r2SCAN gives rhombohedral CuScO2 a volume of 12.8 Å³/atom. Experimentally, CuScO2 (R-3m) has a volume of 12.75 Å³/atom (diffraction). r2SCAN+SOC gives WTiNa2N4 (space group No. 82) a formation energy of -0.95 eV/atom. evGW@r2SCAN predicts that SnAl2ZnN4 (space group No. 6) (Pm atomic arrangement with 62% mixed pairs) has a computed band gap of 2.16 eV. LDA predicts that C26H18Se2 (space group No. 2) (at 1 GPa) (remark: doubtful) has a hole mass (harmonic mean over directions) of 3.541 m_e. r2SCAN predicts that Al6AsP5 (space group No. 8) (uniaxially strained by -1% along [001]) has a lattice constant a of 6.735 Å, a lattice constant b of 11.72 Å, a lattice constant c of 6.674 Å, a density of 2.612 g/cm³, a mean distance to the nearest neighbour of 2.368 Å and a shortest distance from As to its first shell of neighbours of 2.427 Å. LDA predicts that In3Ir4Ti (space group No. 139) (remark: doubtful: it includes the strain energy of another functional's geometry) has a formation energy of -0.34 eV/atom. HSE06 predicts that NiCuSr2O3Se (space group No. 129) has a magnetic moment of 0.16 μB/atom. r2SCAN+rVV10 gives Al3Co2W3 (space group No. 189) a formation energy of 0.10 eV/atom.